compound; symmetry; system; method; remark; result; observed
Ru2SrO6; No. 162; (10-10) in-plane biaxial strain of +1.6%; DFT (r2SCAN); without LO-TO splitting; highest phonon wavenumber at q = 0 (without LO–TO splitting) 661 cm^-1; unstrained Ru2SrO6 (layered hexagonal, Ru honeycomb, P-31m): highest zone-centre phonon = 632.5 cm⁻¹ (powder, 300 K, polarized Raman)
Ga2NSb; Pmc21; -1.2% uniaxial strain along [100]; optPBE-vdW; -; volume per atom 19.6 A^3/atom; -
ordered MoGe0.5Si1.5; No. 38; -; SevenNet-l3i5 (machine-learned potential); -; "isotropic shear modulus μ (Hill approximation) 87.80 GPa; E_VRH 229.7 GPa; Poisson's ratio (Hill) 0.308; longitudinal wave velocity of the polycrystalline aggregate 6.805 km/s; aggregate shear-wave velocity VS 3.583 km/s; Debye temperature from elastic constants 493.6 K"; -
Mg4Bi2O; I4/mmm; -; hybrid DFT (HSE06); -; calculated lowest direct bandgap 1.068 eV; -
Sn4Pd; No. 68; -; MACE-MPA-0 (machine-learned potential); -; lowest zone-centre optic mode frequency (negative when imaginary) 35.64 cm^-1; -
Mg2SiO4; No. 164; +2.4% strain applied along the [1-100] axis; rigid-ion Morse (force field); -; volume per atom 10.9 A^3/atom; unstrained Mg2SiO4 (Pnma): volume = 10.33 Å³/atom (298 K, diffraction)
CuSrBaLiO4; No. 47; -; HSEsol; -; "hole effective mass mh* harmonically averaged over directions 1.021 m_0; isotropic shear modulus μ (Hill approximation) 46.38 GPa; E_VRH 120.8 GPa; maximum phonon frequency at Γ (simulation cell) 602.7 cm^-1; LiSr2CuO4–LiBa2CuO4 mixing energy (P4/mmm endmembers as reference) 13.64 meV atom⁻¹; Poisson's ratio (Hill) 0.302"; -
BiFeTe; No. 14; -; hybrid DFT (HSE06); -; ΔHf 0.33 eV atom⁻¹; -